cubic TiCo₃B (Pm3̄m, No. 221), on the lattice of ZrCo3B
functional: rSCAN
near-Fermi-level density of states (DOS, window half-width ≈ 0.2 eV): 0.595 states/eV per atom
spin polarisation near the Fermi level: 26.19 %
largest atomic spin magnetic moment: 1.270 μB

Heusler VNi₂Sn (Fm3̄m, No. 225)
functional: r²SCAN
total magnetic moment per atom: 0.53 μB per atom

cubic InRhPdZn (F4̄3m, No. 216)
functional: r²SCAN
volume per atom: 15.3 Å³/atom

Hg2SSe (P-4m2)
functional: AM05
highest zone-center phonon frequency of the computed cell: 252.9 cm^-1

tetragonal YB₂C₂ (I4/mcm, No. 140)
functional: GGA-PBEsol
bulk modulus K: 185 GPa
measured: YB2C2 (P4/mbm): bulk modulus = 116 GPa (polycrystal)

orthorhombic CdZn₂SSe₂ (Imm2, No. 44), on the lattice of MgZn2SSe2
functional: TASK
computed band gap: 2.66 eV

rhombohedral SrNi₂Cd (R3̄m, No. 166)
functional: HSE
lowest q = 0 optical phonon frequency ν_opt (minus sign if imaginary): 68.54 cm^-1

Y2ScAlN4 (Pmmm)
functional: vdW-DF3-opt2
formation energy: -1.61 eV per atom

tetragonal ordered TiIn₀.₅Al₀.₅ (P4/mmm, No. 123)
functional: PET-OMat-S (machine-learned potential)
bulk modulus K: 100 GPa

orthorhombic Mg₄YSc₃Ir₂ (Amm2, No. 38), -2.25% biaxial strain in the (010) plane
functional: r²SCAN
near-Fermi-level density of states (DOS, window half-width ≈ 0.2 eV): 0.466 states/eV per atom
E_strained − E_unstrained: 4.781 meV/atom
direction-averaged in-plane stress σip (positive for tension): -1.813 GPa

orthorhombic S (Cmme, No. 67)
functional: LDA
remark: doubtful: it relaxed to a cell whose proportions differ from the given one's by over 8%; without LO-TO splitting
highest-frequency Γ mode without LO–TO splitting: 726 cm^-1
measured: S (orthorhombic (rhombic), Fddd): highest zone-centre phonon = 477 cm⁻¹ (100 K, Raman-active Ag internal mode, Raman scattering)

tetragonal ordered Ge₀.₂₅Si₀.₇₅ (P4̄m2, No. 115), at 2 GPa
functional: PET-MAD-S 1.6 (machine-learned potential)
volume per atom: 20.3 Å³/atom

monoclinic HfZrNiS₄ (Cm, No. 8), +2% biaxial strain in the (001) plane
functional: r²SCAN
longest Hf–neighbour distance in the first coordination sphere: 2.904 Å
strain along the (001) plane normal: -1.045 %

tetragonal Hf₂TaC₃ (I4/mmm, No. 139)
functional: r²SCAN+SOC
volume per atom: 11.9 Å³/atom

monoclinic Ba₂N₂F (C2/c, No. 15), -1% biaxial strain in the (001) plane
functional: r²SCAN
volume per atom: 19.6 Å³/atom

tetragonal La₂MgO₂ (I4/mmm, No. 139)
functional: mBEEF
computed band gap: 0.00 eV

rock-salt GaAs
functional: r²SCAN+rVV10
near-Fermi-level density of states (DOS, window half-width ≈ 0.2 eV): 0.516 states/eV per atom
mean Fermi speed: 9.305 10⁵ m/s

LuOF (P21/c)
functional: GGA-PBEsol
volume per atom: 13.2 Å³/atom

Ag2IrCuAl2 (F222)
functional: HSE
volume per atom: 17.1 Å³/atom

orthorhombic Zr₂V₂C₃Si (Imm2, No. 44)
functional: HSE
remark: doubtful: it includes the strain energy of another functional's geometry
formation energy: -0.25 eV per atom

MgPb2SnSe4 (C2/m), at 3 GPa
functional: optB88-vdW
remark: without LO-TO splitting
highest-frequency Γ mode without LO–TO splitting: 219 cm^-1

orthorhombic Au₂AgAl (Immm, No. 71)
functional: LDA
remark: doubtful: it includes the strain energy of another functional's geometry
formation energy: -0.25 eV per atom

tetragonal Ta₂MoC₂Si (I4mm, No. 107)
functional: GGA-PBEsol
formation energy: -0.20 eV per atom

monoclinic Ba₂Cu₂HfSe₅ (C2/m, No. 12)
functional: GGA-PBEsol
formation energy: -1.30 eV per atom